Calculated properties

We ran PET-OMat-S (machine-learned potential) on ScB$_{12}$ in Fm$\bar{3}$m and found that its atomic volume is 8 A^3/atom. Measurements on it find a volume of 7.80 Å³/atom (diffraction). We ran DFT-PBEsol on perovskite HgTiO$_3$ in R$\bar{3}$c (-2% uniaxial strain along [1-100]) and found that its average lateral strain is 0.715 %.